First-principles data

- Hf$_2$ZrSnSe$_8$, isolated sheet, +0.5% in-plane biaxial strain: GGA-PBEsol mean NN distance 2.671 Å, vertical height h between the lowest and highest atoms 3.159 Å, minimum first-shell coordination distance d$_{min}$ of Zr 2.685 Å, longest Zr–neighbour distance in the first coordination sphere 2.689 Å
- L12 CuPt$_3$ (Pm-3m), [110], [001] shear strain component = +2.4%: MEAM (force field) E(ε) − E(0) 1.836 meV atom⁻¹, shear component of the stress tensor 1.706 GPa
- ordered In$_{0.5}$Ga$_{0.5}$S (P-6m2): PBE+D4 directionally averaged hole effective mass (harmonic mean) 0.295 m0
- Ta2Nb3P5 (Amm2): PET-OMAD-S (machine-learned potential) Voigt–Reuss–Hill shear modulus 105.1 GPa, Hill-averaged Young's modulus 264.7 GPa
- LaYGeI$_2$, isolated sheet, -1.5% in-plane biaxial strain: PW91+SOC calculated direct band gap 0.400 eV
- ZrSnSe$_4$ (I-4): RPBE CBM effective mass 0.69 m0
- WMoTe4 (P-6m2): r2SCAN+rVV10 CBM effective mass 0.48 m0
- ordered WS$_{0.25}$Se$_{1.75}$ (Cm), uniaxial strain ∥ [100]: +3%: PBE0@PBE calculated direct band gap 2.312 eV
- RuPtGeSi (P2$_1$), under biaxial strain of +1.5% in the (010) plane: GGA-PBE E(ε) − E(0) 4.281 meV atom⁻¹, direction-averaged in-plane stress σ$_{ip}$ (positive for tension) 3.223 GPa
- SiP$_2$O$_7$ (P2$_1$/c): MACE-MPA-0+D3(BJ) (machine-learned potential) average volume per atom 9.6 A^3/atom; vs experimental value: SiP2O7 (P63): volume 11.48 Å³/atom (diffraction)
- Cu2CdSnTe4 (I-42m), at 1 GPa: GGA-PBEsol average volume per atom 28.9 A^3/atom
- MoSe$_2$, isolated sheet, keeping the MoS$_2$ lattice: DFT-LDA calculated direct band gap 1.951 eV
- HfN (P6$_3$/mmc): MACE-MPA-0 (machine-learned potential) lowest Γ-point phonon frequency excluding acoustic modes (imaginary reported as negative) 80.18 cm⁻¹
- Ta2VN3 (P-6), +1.6% uniaxial strain along [1-100]: GGA-PBEsol (remark: doubtful) D(E) averaged from about 0.2 eV below to about 0.2 eV above E$_F$ 0.191 states/eV per atom
- NiPt (R-3m): revPBE magnetic moment per atom 0.53 μB per atom; vs experimental value: Ni0.5Pt0.5 (alloy, Fm-3m): saturation moment per atom 0.22 μB (average moment per atom)
- ordered MoS$_{1.5}$Se$_{0.5}$ (P3m1): LAK calculated bandgap 0.88 eV; vs experimental value: MoS1.5Se0.5 (alloy, P63/mmc): optical gap 1.79 eV (1 layer, photoluminescence)
- ordered In$_{0.75}$Al$_{0.25}$P (R3m): PET-OMAD-S (machine-learned potential) enthalpy of formation -0.28 eV per atom
- ordered Hf$_{0.5}$Zr$_{0.5}$NbO$_4$ (Pm): MACE-MPA-0 (machine-learned potential) average volume per atom 11.4 A^3/atom
- CdI2-type NiO$_2$, under biaxial strain of +0.75% in the (0001) plane: r2SCAN+rVV10 calculated bandgap 1.22 eV
- Sc$_5$Y$_2$N$_7$ (R-3m): PET-MAD-S 1.6 (machine-learned potential) K$_0$ 174 GPa
- CsO (Immm), uniaxial [001] strain of +3%, laterally clamped: HSE06@PBE calculated bandgap 3.39 eV
- Re$_2$CoSi (F-43m): RPBE magnetic moment per atom 0.48 μB per atom
- TaWN$_2$ (Cm), keeping the TaNbN$_2$ lattice: r²SCAN mean NN distance 1.979 Å, average of the 4 shortest interatomic distances from the W site 2.039 Å
- Pb$_4$Sn$_3$Te$_7$ (C2/m): MACE-MPA-0 (machine-learned potential) Voigt–Reuss–Hill shear modulus 20.33 GPa, Hill-averaged Young's modulus 51.62 GPa, Poisson's ratio ν$_H$ in the Hill approximation 0.270, longitudinal sound velocity v$_l$ (polycrystalline) 2.994 km s⁻¹, speed of sound (shear waves, polycrystal) 1.682 km s⁻¹, Debye temperature from elastic wave velocities 171.5 K